Calculated properties

HSE06 run on T′-neodymium copper oxide in No. 139 (remark: the highest of several in any direction) finished: ω_LO(Γ) = 614 1/cm
revTPSS run on orthorhombic terbium manganite (remark: 4f levels left out) finished: theoretical min. direct gap = 0.82 eV [lab value: smallest direct gap 1.7 eV (single crystal, 295 K, ellipsometry)]
LDA run on In3Tm in No. 221 finished: a-axis lattice constant = 4.473 Å [lab value: a = 4.561 Å (ordered Cu3Au type)]
r2SCAN+D4 run on cubic Laves phase Co2Sc finished: local spin moment on Sc = 0.42 μB, local spin moment on Co = 1.51 μB